DFT (PBEsol) run on rock salt HgTe, under 1 GPa finished: volume = 26.7 Å³/atom; vs measured: HgTe (F-43m) at ambient pressure: volume 34.01 Å³/atom (diffraction)